{"formula": "Sc₃LaSe₆", "sg": "Imm2", "xc": "MACE-MPA-0+D3(BJ) (machine-learned potential)", "volume [Å³ per atom]": 25.1}
{"formula": "CoOsCaC₂", "sg": "I4̄m2", "xc": "WC", "density of states within about 0.2 eV of the Fermi level [states/eV per atom]": 0.444}
{"formula": "Al₆Ga₂Mn", "sg": "P6̄2m", "case": "+1% uniaxial strain along [0001]", "xc": "HSE", "calculated band gap [eV]": 0.00}
{"formula": "Gd₂Si₂O₇", "sg": "C2/m", "xc": "SevenNet-l3i5+D3(BJ) (machine-learned potential)", "shear modulus (Hill average) [GPa]": 50.63, "Young's modulus (Hill average) [GPa]": 134.9, "Poisson's ratio (Hill average)": 0.333, "longitudinal speed of sound in a polycrystal [km/s]": 6.125, "transverse speed of sound in a polycrystal [km/s]": 3.067, "elastic Debye temperature [K]": 429.8}
{"formula": "Si5S6", "sg": "C2/m", "xc": "GGA-PBEsol", "density of states within about 0.4 eV of the Fermi level [states/eV per atom]": 0.287}
{"formula": "PdAg₃PtNb", "sg": "P1", "xc": "DFT-LDA", "remark": "doubtful: it includes the strain energy of another functional's geometry", "energy relative to the Pm order [meV/atom]": -3.203}
{"formula": "TiSi", "sg": "Cmmm", "case": "+1.5% uniaxial strain along [001]", "xc": "r²SCAN", "remark": "without LO-TO splitting", "highest zone-center phonon [cm⁻¹]": 355}
{"formula": "hcp Mg", "case": "+1% biaxial strain in the (0001) plane", "xc": "PET-OMat-S (machine-learned potential)", "volume [Å³ per atom]": 23.0, "measured": "unstrained Mg (P63/mmc): volume = 23.79 Å³/atom (diffraction)"}